* rock-salt ZnO (Fm-3m), -1% uniaxial strain along [001]: PET-OMat-S (machine-learned potential) energy relative to the unstrained structure 0.349 meV atom⁻¹, uniaxial tensile stress (negative in compression) -1.065 GPa
* CsBeP (P-6m2, hexagonal): r2SCAN theoretical density 3.929 g cm⁻³, mean nearest-neighbour (NN) spacing 2.679 angstrom, cell parameter a 3.786 angstrom, unit-cell edge length c 5.885 angstrom, average distance from the Cs site to its 12 nearest neighbors 3.666 angstrom
* Mg2HgZn2O5 (R3m, rhombohedral): CHGNet 0.3.0+D3(BJ) (machine-learned potential) (remark: without LO-TO splitting) highest phonon wavenumber at q = 0 (without LO–TO splitting) 543 1/cm
* ZrTiO4 (C2), +1.5% biaxial strain in the (001) plane: PBEsol lowest Γ-point phonon frequency excluding acoustic modes (imaginary reported as negative) 129.9 1/cm
* ZnAlGaSe3Te (P1, triclinic): DD-r2SCANH calculated VBM–CBM gap 2.96 eV
* FeCu2Pt (P4/mmm, tetragonal): HSE06 atomic volume 13.3 Å3/atom
* orthorhombic cadmium diphosphide, +2.4% biaxial strain in the (001) plane: HSE06 atomic volume 24.1 Å3/atom [expt.: unstrained CdP2 (Pna21): volume = 23.07 Å³/atom (diffraction)]
* MnCo2Sn (Fm-3m), +2.25% shear strain between [110] and [001]: PBEsol+DMFT maximum long-time d-shell magnetic moment in the paramagnetic phase 3.558 μB, instantaneous d-shell moment (maximum over sites) 3.707 μB
* BeZnGe2N4 (I-4), at 3 GPa: HISS+SOC calculated VBM–CBM gap 4.82 eV
* KScSe2 (R-3m, rhombohedral): PET-OMat-S (machine-learned potential) atomic volume 26.6 Å3/atom
* RaSe2 (C2/c): r2SCAN (remark: doubtful) static dielectric constant 10.1
* CsRb3H4Se4 (P1, triclinic): MACE-MPA-0 (machine-learned potential) (remark: doubtful: it relaxed to a cell whose proportions differ from the given one's by over 8%) incompressibility 13 GPa
* HfSi3C4 (Amm2): GFN1-xTB (tight binding) incompressibility 167 GPa
* V3PtB4 (Pmmm, orthorhombic): optPBE-vdW atomic volume 9.6 Å3/atom
* L12 MnNi3, -1% uniaxial strain along [110]: rVV10+SOC mean density of states in a window of roughly ±0.2 eV centred on EF 1.068 states/eV per atom, maximum site-projected spin moment 3.097 μB, largest orbital moment magnitude on any atom 0.024 μB [expt.: unstrained MnNi3 (Pm-3m): ordered moment = 3.2 μB (for Mn, ordered alloy)]
* 2H-tungsten diselenide, +2.25% biaxial strain in the (0001) plane: r2SCAN+D3(BJ) energy relative to the unstrained structure 14.75 meV atom⁻¹, half-trace of the in-plane stress tensor (compression negative) 5.015 GPa